Calculated properties

According to HSE06 hybrid DFT, Li2Ni19Si6O32 (C2/m) has a calculated least direct gap of 4.43 eV.

According to HSE06 hybrid DFT, BaSrSi (F-43m) has a calculated least direct gap of 0.57 eV.

At the HSE06 hybrid DFT level, chalcopyrite BeGeAs2 shows a calculated least direct gap of 1.69 eV, a density of 4.87 g/cm³ and an energy above competing phases of -63 meV/atom.

At the HSE06 hybrid DFT level, ordered Mg0.5Zn0.5O (P-4m2) shows a calculated least direct gap of 3.67 eV, a density of 4.25 g/cm³ and an energy above competing phases of 60 meV/atom. When Mg0.5Zn0.5O (alloy, P63mc) is measured, the band gap is 4.5 eV (film).